DFT results

Ti5Au2Al (I4/mmm) was studied in HSEsol, where its calculated bandgap energy equals 0.00 eV.
ZnHfO3 (zinc hafnium oxide) (No. 161) was studied in DFT-LDA, where its calculated bandgap energy equals 3.64 eV.
HfSi6C7 (No. 44) was studied in GFN1-xTB (tight binding), where its calculated bandgap energy equals 1.41 eV.
Within HSE, a (11-20)-oriented Pb2SnSSe2 surface (No. 164) (thickness t = 4.2 Å) is found to have a calculated bandgap energy of 1.89 eV.
A (0001)-oriented slab of intermetallic Ta5Mo2 (~13 Å thick ({111} of the parent cubic lattice), outermost Ta replaced by V) was studied in GGA-PBEsol, where its calculated bandgap energy equals 0.00 eV.
Within HISS+SOC, a (1 1 0)-oriented intermetallic Ta2VMo3 surface (No. 123) (thickness t = 8.9 Å) is found to have a calculated bandgap energy of 0.00 eV.
TiTaCo2 (P4/mmm) was studied in HSE, where its calculated bandgap energy equals 0.00 eV.
Within GGA-PBEsol, a (0 1 0)-oriented intermetallic La3Al2Sn2 surface (No. 71) (thickness t = 9.1 Å) is found to have a calculated bandgap energy of 0.00 eV.
a (1 1 0)-oriented intermetallic Sc5Co4Pd surface (No. 123) (thickness t = 8.7 Å) was studied in r²SCAN+rVV10, where its calculated bandgap energy equals 0.00 eV.
intermetallic Mg3IrAu2 (No. 123) was studied in HSE, where its calculated bandgap energy equals 0.00 eV.
Within HSE, the (1 1 0) facet of SrCu3Ge2 (strontium copper germanide) (No. 12) (thickness t = 7.8 Å) is found to have a calculated bandgap energy of 0.00 eV.
The (010) surface of Ta3TiC3Si (Cm) (4.6 Å film) was studied in r²SCAN, where its calculated bandgap energy equals 0.00 eV.
A (010)-oriented slab of Ni5Si (nickel silicide) (~11 Å thick, outermost Ni replaced by Cu) was studied in GGA-PBEsol, where its calculated bandgap energy equals 0.00 eV.
Within HISS+SOC, a freestanding sheet of SnPtS3Se (No. 8) (2 layers thick) is found to have a calculated bandgap energy of 2.40 eV.
Within HSE, a (0 1 0)-oriented intermetallic Co6Ga5Al surface (No. 65) (thickness t = 6.0 Å) is found to have a calculated bandgap energy of 0.00 eV.
Within r²SCAN, a (1 0 1)-oriented intermetallic SrNi4Sn2 surface (No. 140) (thickness t = 5.5 Å) is found to have a calculated bandgap energy of 0.00 eV.
Within optPBE-vdW, the (100) surface of Rh2AgGa2 (P4/mbm) (3.5 Å film) is found to have a calculated bandgap energy of 0.00 eV.
Within SOGGA, a freestanding sheet of Cu2Bi2O2SSe (No. 99) (2 layers thick) is found to have a calculated bandgap energy of 0.00 eV. As measured, bulk BiCuOS0.5Se0.5 (alloy, P4/nmm) has a band gap of 0.89 eV (infrared diffuse reflectance).
InRhBr6 (indium rhodium bromide) (No. 5) was studied in HSE06+D3, where its calculated bandgap energy equals 3.06 eV.
A (101)-oriented slab of CaGe3 (calcium germanide) (~13 Å thick, outermost Ge replaced by Si) was studied in GGA-PBEsol, where its calculated bandgap energy equals 0.00 eV.
Within HISS, the (110) surface of MgCo5Ga4 (P4/mmm) (8.1 Å film) is found to have a calculated bandgap energy of 0.00 eV.
Within HSE, a (100)-oriented slab of HfZrSn2S8 (hafnium zirconium tin sulfide) (~12 Å thick, outermost S replaced by Se) is found to have a calculated bandgap energy of 1.07 eV.
Within HSEsol, the (1 0 0) facet of MgNiO3 (magnesium nickel oxide) (No. 62) (thickness t = 7.7 Å) is found to have a calculated bandgap energy of 1.08 eV.
Within optB88-vdW, the (1 0 1) facet of NbRu3Ge2 (niobium ruthenium germanide) (No. 123) (thickness t = 11.4 Å) is found to have a calculated bandgap energy of 0.00 eV.
Within HISS+SOC, a (1 0 0)-oriented Fr2VOF5 surface (No. 107) (thickness t = 6.3 Å) is found to have a calculated bandgap energy of 5.80 eV.
Within HSEsol, Bi2S2Te (Cm) is found to have a calculated bandgap energy of 1.21 eV.
Ta2W3Si10 (C2/m) was studied in HSE, where its calculated bandgap energy equals 0.00 eV.
a (11-20)-oriented intermetallic BaPdAgZn surface (No. 160) (thickness t = 11.2 Å) was studied in r²SCAN+D3(BJ)-ATM, where its calculated bandgap energy equals 0.00 eV.
Within vdW-DF-cx, intermetallic V2RhPd2 (No. 139) is found to have a calculated bandgap energy of 0.00 eV.
Within HISS, the (11-20) facet of MgCd2ZnS4 (magnesium cadmium zinc sulfide) (No. 160) (thickness t = 8.0 Å) is found to have a calculated bandgap energy of 3.63 eV.
Within HISS+SOC, the (100) surface of BaAuNiSn2 (P4/nmm) (4.7 Å film) is found to have a calculated bandgap energy of 0.00 eV.
Within GGA-PBEsol, the (11-20) facet of CsFeGaF6 (cesium iron gallium fluoride) (No. 149) (thickness t = 10.8 Å) is found to have a calculated bandgap energy of 0.21 eV.